According to PBEsol, wurtzite AgBr (P63mc) (remark: doubtful) has a ⟨ε∞⟩ of 4.876 and a directionally averaged long-wavelength refractive index of 2.208. In experiments on AgBr (Fm-3m), the refractive index is 2.2 (infrared). In experiments on AgBr (NaCl type, Fm-3m), the electronic permittivity is 4.62.
According to PBE, Ta4N5 (I4/m) has a density of states within about 0.2 eV of the Fermi energy of 0.176 states/eV per atom.
According to PBE, dolomite-type SrB2SnO6 (R-3) (+2% biaxial strain in the (0001) plane) has a calculated Eg (direct) of 3.897 eV.
According to PBE, LaFeO3 (lanthanum ferrite) (P3m1) (remark: doubtful) has a unit cell dimension c of 6.068 Å.
At the PBE+U level, Cr4Mn3BaO12 (Im-3) shows a magnetization M of 1.15 μB per atom.
At the optB86b-vdW level, Co6MoTi (P-6m2) shows a ΔHf of -0.21 eV per atom.
According to PBEsol+D3(BJ), H2SeO3 (P1) (under 2 GPa pressure) has an effective mass of electrons of 0.92 m_0.
According to PBE, Pd2LaGe2 (I4/mmm) (under 4 GPa pressure) has a calculated electronic band gap of 0.00 eV. In experiments on Pd2LaGe2 (I4/mmm) at ambient pressure, the band gap is 0 eV (a metal, no gap).